DFT results

Within DFT (PBEsol), the (010) surface of W3GeSi5 (Cm) (4.6 Å film) is found to have a density of states within about 0.2 eV of the Fermi level of 0.473 states/eV per atom. Within DFT (PBEsol), a (111)-cut slab of nickel disilicide (about 12 Å thick, with Cu for the outermost Si) is found to have a work function of 4.27 eV. ordered InTe0.5S0.5(100) (Pmn21, orthorhombic) (6.3 Å film) was studied in HSE06 hybrid DFT (remark: doubtful: the step to a band edge, which was taken from another method's bands, may not hold here), where its computed smallest direct gap equals 0.803 eV. Within PBE+D3(BJ), a lead-for-gallium substitution in ordered LaGa0.5Al0.5O3 (R-3, rhombohedral) (1 in 4) is found to have a net spin moment of the cell of 1 μB and a largest spin moment on one atom of 0.434 μB. AlCdInO4 (R3m, rhombohedral) was studied in DFT (PBE), where its lattice constant a equals 3.362 Å, its lattice constant c equals 27.27 Å, its density equals 5.940 g/cm³, its mean distance to the nearest neighbour equals 2.018 Å and its shortest distance between two atoms equals 1.857 Å. carbon(10-11) (R-3, rhombohedral) (7.1 Å film, hydrogen-capped) was studied in HSE06@PBE, where its ionization energy equals 4.85 eV. Within r2SCAN meta-GGA, a neutral tin monovacancy (site 2 of 2) in LiO6SbSn2 (R3, rhombohedral) (30-atom cell, from the pure elements) (remark: doubtful: it includes the strain energy of another functional's geometry) is found to have a formation energy of 2.49 eV. Within r2SCAN meta-GGA, a neutral aluminum monovacancy (next to 1 As and 3 P) in ordered AlP0.5As0.5 (R3m, rhombohedral) (28-atom cell) is found to have a net spin moment of the cell of 3.001 μB and a largest spin moment on one atom of 0.302 μB. In experiments on bulk MgO (Fm-3m), the band gap is 7.67 eV (ground-state structure, not zinc-blende). magnesium oxide(110) (13.4 Å film) was studied in DFT-LDA, where its computed smallest direct gap equals 2.211 eV. Within DFT (PBEsol), the (100) surface of Ru2PSb (Pmn21) (7.9 Å film) is found to have a density of states within about 0.2 eV of the Fermi level of 0.786 states/eV per atom. An isolated sheet of ordered Hf0.5Zr0.5SSe (C2/m, monoclinic) (1 layer) was studied in HSE06@PBE, where its computed band gap equals 1.30 eV. CsCl-type rubidium bromide(110) (Pm-3m, cubic) (11.5 Å film) was studied in DFT (PBEsol), where its mean distance to the nearest neighbour equals 3.484 Å, its distance between the film's outermost nuclei equals 8.624 Å and its shortest distance between two atoms equals 3.466 Å. Within PET-OMat-S (machine-learned potential), neutral selenium on the tellurium site (site 1 of 2) in SeTe2Zn3 (P3m1, trigonal) (24-atom cell, from the pure elements) is found to have a formation energy of -0.42 eV. Within DFT (PBEsol), ordered Ta0.5Nb0.5Ru(110) (P4/mmm, tetragonal) (4.3 Å film) is found to have a density of states within about 0.2 eV of the Fermi level of 1.124 states/eV per atom. Experiment gives Cu3Sn (Pmmn) a = 4.32, b = 5.49, c = 4.74 Å (diffraction, on the paper's own axes) and a density of 8.9 g/cm³ (orthorhombic Cu3Ti type). epsilon-Cu3Sn (Pmmn, orthorhombic) was studied in DFT (PBEsol), where its lattice constant a equals 4.272 Å, its lattice constant b equals 5.452 Å, its lattice constant c equals 4.771 Å, its density equals 9.246 g/cm³, its mean distance to the nearest neighbour equals 2.606 Å and its shortest distance between two atoms equals 2.577 Å. Within WC, a phosphorus-for-silicon substitution (next to 4 Ge) in CGeSi2 (Pmm2, orthorhombic) (12.5% P) is found to have a density of states within about 0.4 eV of the Fermi level of 0.205 states/eV per atom. Within DFT (PBE), a gallium-for-zinc substitution in sodium zinc antimonide (P4/nmm, tetragonal) (1 in 8) is found to have a density of states within about 0.4 eV of the Fermi level of 0.102 states/eV per atom. A copper-for-palladium substitution in Cd3Pd (Pm-3m, cubic) (1 in 8) was studied in DFT (PBEsol) (remark: doubtful), where its density of states within about 0.4 eV of the Fermi level equals 0.319 states/eV per atom. Within r²SCAN+D3(BJ), an isolated sheet of Bi3SbTe6 (Pm, monoclinic) (2 layers) (remark: doubtful) is found to have an ionization energy of 5.20 eV. An isolated sheet of SSb2SeTe (R3m, rhombohedral) (3 layers) was studied in PBE+D3(BJ) (remark: doubtful), where its electron affinity equals 4.51 eV. Within DFT-LDA, a neutral tungsten monovacancy in tin tungstate (I41md, tetragonal) (24-atom cell, from the pure elements) (remark: doubtful: it includes the strain energy of another functional's geometry) is found to have a formation energy of 2.35 eV. An isolated sheet of rhombohedral molybdenum disulphide (5 layers) was studied in non-SCC DFTB+LJ (tight binding), where its computed band gap equals 1.84 eV. Within DFT (PBE), silver copper sulfide(010) (Cmcm, orthorhombic) (13.5 Å film) is found to have an ionization energy of 4.83 eV. As3Ga6PSb2 (Pmm2, orthorhombic) was studied in DFT-LDA, where its computed widest gap near the Fermi level equals 0.223 eV and its computed gap between filled and empty levels equals 0.223 eV.